MgLa2SnO6 (space group R-3) by MACE-MPA-0 (machine-learned potential) => V/N 13.1 Å³/atom
CrBi4Te7 (space group C2/m) by r2SCAN => V/N 34.2 Å³/atom
CrB-type niobium monoboride, +3% (010) biaxial strain by r2SCAN => V/N 12.0 Å³/atom [measured: unstrained NbB (Cmcm): volume = 11.39 Å³/atom (diffraction)]
Ca2Sc2O5 (space group C2/m) by PBEsol => V/N 12.8 Å³/atom